Formula, Space group, System, Functional, Remark, Mean atomic volume [Å3/atom], experiment
Na2PbHgCl6, R3, -1.5% uniaxial strain along [1-100], PBEsol, -, 27, -
Cu2GaAlOSe3, P1, -, r2SCAN, -, 19, -
ordered Sn0.25Ge0.75S2, C2, -, LDA, doubtful: it relaxed to a cell whose proportions differ from the given one's by over 8%, 23, -
LuHfZr2, Cmmm, -, r2SCAN, -, 24, -
VRuPt2, P4/mmm, -, PBEsol, -, 14, -
Sr2Cr3As2O2, I-4m2, at 4 GPa, HISS, -, 16, -
Ga2Al2PSb3, R3m, -, PBEsol, -, 27, -
Be3ZnS3Se, P3m1, -, r2SCAN+SOC, -, 16, -
Bi3AsSe6, R3m, -, GFN1-xTB (tight binding), -, 25, -
ZnSnF6, R-3, +3% biaxial strain in the (0001) plane, PET-OMat-S (machine-learned potential), -, 15, unstrained ZnSnF6 (R-3): volume = 13.55 Å³/atom (diffraction)
GeNb3C3Sn, Pmm2, -, rVV10, -, 17, -
RbSnBr3, R-3c, -, r2SCAN+D3(BJ)-ATM, -, 37, -